## Tc2Se3S (P-1)
r2SCAN+rVV10 results
ΔE$_{f}$: -0.61 eV atom⁻¹

## Hf4C3 (R-3m), no spin
r2SCAN meta-GGA results
ΔE$_{f}$: -0.96 eV atom⁻¹

## Sn$_{3}$La$_{4}$ (No. 220)
HSE06 hybrid DFT results
ΔE$_{f}$: -0.94 eV atom⁻¹

## Be$_{2}$MgSi$_{2}$ (No. 164)
r2SCAN+rVV10 results
ΔE$_{f}$: 0.22 eV atom⁻¹

## Ti₂NbWC₄ (P6₃/mmc)
r2SCAN meta-GGA results
ΔE$_{f}$: -0.71 eV atom⁻¹

## Cu$_{2}$Y$_{2}$O$_{5}$ (No. 189)
r2SCAN+U results
ΔE$_{f}$: -2.50 eV atom⁻¹
experiment: Cu2Y2O5 (Pna21): formation enthalpy = -2210 kJ/mol (powder, 298.15 K)

## Sr$_{2}$NaSbS$_{4}$ (No. 8)
r2SCAN+rVV10 results
ΔE$_{f}$: -1.64 eV atom⁻¹

## Sn$_{3}$PbSe$_{4}$ (No. 11)
r2SCAN+rVV10 results
ΔE$_{f}$: -0.51 eV atom⁻¹

## V$_{2}$TiO$_{7}$ (No. 15)
r2SCAN+U results
ΔE$_{f}$: -2.59 eV atom⁻¹

## Ga$_{4}$Ni$_{8}$HfMg$_{3}$ (No. 47)
r2SCAN meta-GGA results
ΔE$_{f}$: -0.36 eV atom⁻¹

## pyrite-type CdS$_{2}$
r2SCAN+rVV10 results
ΔE$_{f}$: -0.50 eV atom⁻¹

## AlTa$_{2}$C MAX phase (No. 194)
r2SCAN meta-GGA results
ΔE$_{f}$: -0.59 eV atom⁻¹